Computed values

Zr7P4 in P-1 was studied in DFT-r2SCAN, where its DOS within ~0.4 eV of E_F equals 0.614 states/eV per atom.
The (110) surface of BaSrPt in F-43m (21.0 Å film) was studied in SevenNet-l3i5+D3(BJ) (machine-learned potential), where its surface energy γ equals 0.43 J/m^2.
Within MS-B86bl, HfZrVSe6 in R3 (remark: doubtful: it includes the strain energy of another functional's geometry) is found to have an excess enthalpy over a mechanical mixture of R-3 Zr2VSe6 and R-3 Hf2VSe6 of 4.311 meV per atom.
Within PET-OMAD-S (machine-learned potential), ordered W1.5Mo1.5Pt in P-4m2 is found to have a volume per atom of 15.2 Å^3/atom.
Within DFT-r2SCAN, a Vac_Au^0 center (site 5 of 7) in Au12CuIn3 in Amm2 (32-atom cell) is found to have an average displacement of first-nearest-neighbor atoms away from the defect site of -0.074 Å and a greatest distance moved by any host atom of 0.146 Å.
Mg6GeO8 in Fm-3m was studied in SCAN+rVV10, where its volume per atom equals 9.7 Å^3/atom.
A Sc_Fe center in L12 FePt3 in Pm-3m (1 in 8) was studied in DFT-HSE06 (remark: not the ground state; doubtful: it includes the strain energy of another functional's geometry), where its substitution energy E_sub equals -2.96 eV.
Within DFT (LDA), a Cd_i^0 center in Cd2In2O5 in R3m (36-atom cell, from the pure elements) (remark: doubtful: it includes the strain energy of another functional's geometry) is found to have an energy of formation of 1.53 eV.
An Ag_Si^0 center in La2Ag2SiSn in P3m1 (24-atom cell, from the pure elements) was studied in DFT-PBEsol (remark: doubtful: the cells may differ in a second way, such as a distortion that only some of them made, so their differences needn't come from the stated change), where its energy of formation equals 1.02 eV.
MgS2(11-20) in R-3m (5.9 Å film) was studied in DFT-PBEsol, where its E_vac − E_VBM equals 4.81 eV.
Within TPSSh, CsKLiAlH6 in F-43m is found to have a calculated bandgap of 3.35 eV.
The (10-10) surface of Ti3Ni3GeSi2 in P-62m (10.5 Å film) was studied in DFT-r2SCAN, where its DOS within ~0.2 eV of E_F equals 0.645 states/eV per atom.
ordered ScP0.5Sb0.5 in P4/mmm was studied in r²SCAN+SOC, where its volume per atom equals 22.2 Å^3/atom.
Within DFT-HSE06, an As_P center (site 1 of 2) in BaGe7P12 in R-3 (1 in 24) (remark: doubtful: it includes the strain energy of another functional's geometry) is found to have a substitution energy E_sub of 0.06 eV.
Vanadium substituting for Hf (site 1 of 3) in Hf3SnO8 in P2 (1 in 6) was studied in DFT-PBEsol, where its total spin moment per cell equals 1 Bohr magnetons and its max. atomic spin moment m_s equals 0.778 Bohr magnetons.
CuGaOS(001) in P2_1/c (8.8 Å film) was studied in DFT-PBEsol, where its E_vac − E_CBM equals 3.94 eV.
Within r²SCAN+D3(BJ), an isolated sheet of HfBiTe in R-3m (3 layers) (remark: doubtful) is found to have a vacuum work function of 4.67 eV.
Within DFT-HSE06, Hf2Ni2Sn(100) in P4_2/mnm (3.5 Å film) is found to have a DOS within ~0.4 eV of E_F of 0.750 states/eV per atom.
In the lab, HfSiTe (P4/nmm) shows a volume of 21.84 Å³/atom (diffraction). HfSiTe in P4/nmm was studied in PET-OMat-S (machine-learned potential) (remark: doubtful: it relaxed to a cell whose proportions differ from the given one's by over 8%), where its volume per atom equals 23.5 Å^3/atom.
Within DFT-PBEsol, a C_i^0 center in Y6GaAs2Se3 in C2/m (36-atom cell) (remark: doubtful: it relaxed to a cell whose proportions differ from the given one's by over 8%) is found to have a DOS within ~0.4 eV of E_F of 0.304 states/eV per atom.
Within DFT-HSE06, Eu2PI(11-20) in R-3m (6.4 Å film) is found to have an E_vac − E_VBM of 3.19 eV.
Within DFT-PBEsol, an Al_Si center (site 9 of 10) in SnGeSi10 in P3m1 (1 in 40) (remark: doubtful) is found to have a substitution energy E_sub of 0.36 eV.
Nb2VS6 in Cm was studied in DFT-PBEsol (remark: doubtful: it includes the strain energy of another functional's geometry), where its excess enthalpy over a mechanical mixture of R3m NbS2 and R3m VS2 equals 18.33 meV per atom.
Within DFT-HSE06, vanadium substituting for Te in Li2SiTeO6 in R3 (1 in 7) is found to have a lattice parameter along the a axis of 4.868 Å, a lattice parameter c of 14.30 Å, a ⟨d⟩ from the doped site to its 6 NNs of 1.870 Å and a ΔV_atom/V_atom of -1.030 %.